How well do first-principles methods describe LaYbSe3 (Cmcm)?

### Volume
| source | value | notes |
|---|---|---|
| SOGGA | 25.54 Å³/atom | calculated |
| r²SCAN+rVV10 | 26.75 Å³/atom | calculated |
| measured | 26.41 Å³/atom | diffraction |